At the HSEsol level, Cu2Sb-type MnAlGe [P4/nmm] (at 20 GPa) shows a min. optical phonon freq. at Γ (imag. as negative) of 136.4 cm^-1.
At the LDA level, monoclinic K2AlInO4 [P2/m, No. 10] shows a mean atomic volume of 12.4 Å³ per atom.
According to GGA-PBEsol, tetragonal LaMnSi3 [I4mm, No. 107] has a min. optical phonon freq. at Γ (imag. as negative) of 146.7 cm^-1.
At the HSE level, tetragonal Mg2Zn2SeTe3 [P-4m2, No. 115] shows a formation energy per atom of -0.86 eV atom⁻¹.
At the LDA level, cubic Sr2Si shows a calculated direct band gap of 0.194 eV.
At the PBEsol0 level, Ti3Pt3Ge2C [I-4m2] shows a mean atomic volume of 15.9 Å³ per atom.
According to BEEF-vdW, tetragonal FeCu5Pt2 [I4/mmm, No. 139] (remark: not the ground state) has a net magnetic moment μ of 0.45 Bohr magnetons per atom.
According to GGA-PBEsol, Hf3SnH [Pm-3m] has a bulk modulus B of 129 GPa.
At the GGA-PBEsol level, trigonal Cs2CoS2F [P-3m1, No. 164] (uniaxial strain ∥ [0001]: +2.25%, transverse dimensions constant) shows an E_strained − E_unstrained of 3.383 meV/atom and a uniaxial stress σ (positive in tension) of 2.246 GPa.
According to PBEsol+DMFT, tetragonal Rb2PdBr4 [I4/mmm, No. 139] has a calculated bandgap energy of 1.33 eV.
According to r²SCAN, isoferroplatinum (FePt3) (remark: not the ground state) has a net magnetic moment μ of 1.19 Bohr magnetons per atom. Experimentally, Fe0.25Pt0.75 (alloy, Fm-3m) has a saturation moment per atom of 0.94 μB (4.2 K, magnetization).
At the HSE level, tetragonal NbNi2Al [P4/mmm, No. 123] (lattice fixed to that of NbPd2Al) shows an average DOS within approximately ±0.2 eV of the Fermi level of 0.603 states/eV per atom and a mean carrier speed at the Fermi energy of 4.739 10⁵ m/s.
At the r2SCANh level, cubic MgTe [Fm-3m, No. 225] (+1% (001) biaxial strain) shows a calculated direct band gap of 3.213 eV. Measurements on unstrained MgTe (F-43m) find a band gap of 3.5 eV (quoted in the Experimental column of Table 1).
At the r2SCAN+D3(BJ) level, Au2ZnSnTe4 [I-4] (remark: doubtful: it includes the strain energy of another functional's geometry) shows a formation energy per atom of -0.18 eV atom⁻¹.
According to SevenNet-0 (machine-learned potential), tetragonal MgLaSn [I4/mmm, No. 139] (remark: without LO-TO splitting) has a top zone-centre optical mode of 164 cm^-1.
At the HSE level, trigonal Pb2MgS2Se [P-3m1, No. 164] (lattice fixed to that of Pb2CdS2Se) shows a mean nearest-neighbor separation of 2.888 Å and an average distance from the Mg site to its 6 nearest neighbors of 2.755 Å.
According to r²SCAN, MoP [P-6m2] (+4.5% shear strain between [0001] and [11-20]) has a mean nearest-neighbor separation of 2.408 Å, a minimum distance from Mo to its nearest neighbors of 2.408 Å and a longest Mo–X distance (X = first-shell neighbor) of 2.502 Å.
At the r²SCAN level, Ga2BP3 [P3m1] (+1.2% uniaxial strain along [0001]) shows a mean atomic volume of 17.5 Å³ per atom.
At the LDA level, double perovskite LiLa2TaO6 shows a calculated bandgap energy of 3.86 eV.
At the HSE level, akimotoite (MgSiO3) [R-3] (+4.5% shear strain between [11-20] and [0001]) shows a calculated direct band gap of 8.266 eV, an E_strained − E_unstrained of 5.894 meV/atom and a shearing stress (τ) of 4.800 GPa. Measurements on unstrained MgSiO3 (enstatite, Pbca) find a band gap of 8.8 eV (300 K, normal-incidence specular reflectance).
At the evGW0@r2SCAN level, 4H-SnS2 (+3.6% shear deformation between [0001] and [1-100]) shows a calculated bandgap energy of 2.62 eV. In the lab, unstrained SnS2 (4-layer polytype, P63mc) shows a band gap of 2.22 eV (optical absorption).
According to r²SCAN, orthorhombic BaMoO4 [Cmcm, No. 63] has a min. optical phonon freq. at Γ (imag. as negative) of 20.63 cm^-1.
According to GGA-PBEsol, tetragonal In2Al3N5 [I-4m2, No. 119] has a min. optical phonon freq. at Γ (imag. as negative) of 87.53 cm^-1.
According to PET-OMat-S (machine-learned potential), AgMg2GaTe4 [I-42m] has a polycrystalline shear modulus in the Voigt-Reuss-Hill approximation of 14.49 GPa, a Hill Young's modulus EH of 38.39 GPa, an elastic stiffness c11 of 49.02 GPa, an elastic stiffness c12 of 30.88 GPa, an elastic stiffness c13 of 30.32 GPa and an elastic stiffness c33 of 47.72 GPa.